First-principles data

| Compound | Symmetry | Case | observed | Functional | Remark | Result |
|---|---|---|---|---|---|---|
| amorphous Ti0.8Sc0.2O1.9 in contact with 4H-SiC | - | - | - | r²SCAN with hybrid band edges | a learned potential made the glass; this method failed a lab check: barrier for electrons | electron barrier from the semiconductor into the insulator -0.248 eV |
| HgCsHF6 | Cm, monoclinic | - | - | r²SCAN | - | Hg quadrupolar coupling magnitude 180 MHz; highest-frequency Hg NQR line 90.2 MHz |
| BiLaS3 | P2_1/m, monoclinic | - | - | HSE06 with spin–orbit coupling | - | intrinsic σ/τ at 600 K 1.7e-05 ×10¹⁸ per Ω m s |
| HgNa4P2 | R-3m, rhombohedral | - | - | r²SCAN+rVV10 | - | electric field gradient Vzz at Hg -78.7 ×10²¹ V/m²; quadrupole asymmetry parameter for mercury 0.00; Hg quadrupolar coupling magnitude 737 MHz; highest-frequency Hg NQR line 368 MHz |
| zabuyelite (Li2CO3) | - | T/K = 300 | thermal conductivity 1.463 W/(m K) (solid) | r²SCAN | - | a-axis phonon thermal conductivity κph 13 W/mK; lattice thermal conductivity κl in the b direction 11 W/mK; κL along c 7.0 W/mK |
| IrCo2Fe3 | Cmmm, orthorhombic | - | - | r²SCAN with spin–orbit coupling | - | orbital magnetic moment of iridium with spins along the a axis 0.117 μ_B; m_orb(Ir) for M ∥ c 0.118 μ_B |
| MnMgY2C | P4/mmm, tetragonal | - | - | r²SCAN | With all its spins parallel, the crystal lies 181 meV per spin above this order in r2SCAN, which is far more than in the model. So its spins don't follow the model, and none of these values can be relied on | Weiss temperature 56 K |
| double perovskite UMgSr2O6 | - | magnesium vacancy (V_Mg), under the most favorable growth conditions for the defect | - | r²SCAN with HSE06 band edges | further charges may be stable | defect formation energy of the +4 charge state for EF at the valence band edge 3.13 eV |
| Al4Au4Pd5 | I4/m, tetragonal | 197Au Mössbauer spectrum | - | r²SCAN | - | nuclear quadrupole splitting of Au 0.47 mm/s; electric field gradient Vzz at Au 4.16 ×10²¹ V/m²; quadrupole asymmetry parameter for gold 0.58 |
| I4/mmm MoSi2(001) on Fm-3m PbS(100) | - | - | - | r²SCAN+rVV10 with HSE06 band edges | this method failed a lab check: a barrier's change between two metals on one substrate | n-type Schottky barrier height 0.06 eV |
| Lu5Ru2O12 | C2/m | - | - | HSE | - | maximum absolute local magnetic moment on Ru (atomic-sphere integration) 1.40 μ_B; maximum absolute local magnetic moment on O (atomic-sphere integration) 0.23 μ_B |
| Bi17W3O33 | P1 | - | - | r²SCAN+U shifted to the HSE06 gap | - | photon energy hν at the 10 per micron onset of direct absorption 2.02 eV |
| WP3O9 | Cc, monoclinic | T/K = 300 | - | r²SCAN+U | - | phonon frequency below which 50% of the heat is carried 42 cm⁻¹; phonon frequency below which 90% of the heat is carried 358 cm⁻¹ |
| TiBr2 | P-3m1 | - | - | revPBE+D3 | - | magnetic moment 0.00 μ_B/atom |
| BiSnBS4 | P21 | - | - | r²SCAN+rVV10 | - | rms displacement of Bi along the a axis at 298 K 0.123 Å; √⟨u_b²⟩ of Bi at 298 K 0.131 Å; rms thermal displacement of Bi atoms parallel to c at 298 K 0.116 Å; rms displacement of Sn along the a axis at 298 K 0.128 Å; √⟨u_b²⟩ of Sn at 298 K 0.153 Å; rms thermal displacement of Sn atoms parallel to c at 298 K 0.139 Å |
| Sc4GeSiN2 | P-6m2, hexagonal | - | - | r²SCAN | - | visible transmittance T_vis at a film thickness of 10 nm 28 % |
| high-temperature BaGeO3 | - | antimony at the germanium position (Sb_Ge), under the most favorable growth conditions for the defect | - | r²SCAN with HSE06 band edges | - | defect formation energy at mid-gap 1.02 eV |
| ScLaSb | I4/mmm, tetragonal | - | - | r²SCAN+rVV10 | - | magnetic moment 0.60 μ_B/atom |
| La2(C3H2O6)3·6H2O | R32 | - | - | r²SCAN+rVV10 | - | one-dimensional rms displacement of La atoms at 0 K 0.036 Å; one-dimensional rms displacement of H atoms at 0 K 0.138 Å; one-dimensional rms displacement of C atoms at 0 K 0.056 Å; one-dimensional rms displacement of O atoms at 0 K 0.073 Å |
| ZnH2Se2O8 | P2_1/c, monoclinic | T/K = 300 | - | r²SCAN | - | κ_lat 1.7 W/mK; κ_lat without phonon-isotope scattering 1.7 W/mK; lattice thermal conductivity at a grain size of 100 nm 1.5 W/mK; thermal diffusivity of the lattice 0.76 mm²/s; anharmonic phonon line width in % of frequency (heat-capacity-weighted average) 3.9 |
| cubic pyrochlore Re2Cd2O7 | - | - | volume 12.13 Å³/atom (diffraction) | vdW-DF-cx | - | cell volume per atom 12.2 Å³/atom |
| AuMnY2C | P4/mmm, tetragonal | - | - | r²SCAN with spin–orbit coupling | - | m_orb(Mn) for M ∥ c 0.006 μ_B; orbital magnetic moment of manganese with spins along the a axis -0.009 μ_B; orbital magnetic moment of gold with spins along the a axis -0.019 μ_B |
| K2CeMnO4 | P2/m | - | - | r²SCAN with spin–orbit coupling | - | anisotropy constant K 0.038 MJ/m³; MCA energy 0.029 meV per magnetic atom |
| In2HgK2I6 | P-1, triclinic | - | - | r²SCAN+rVV10 | - | Hg quadrupolar coupling magnitude 696 MHz; highest-frequency Hg NQR line 356 MHz |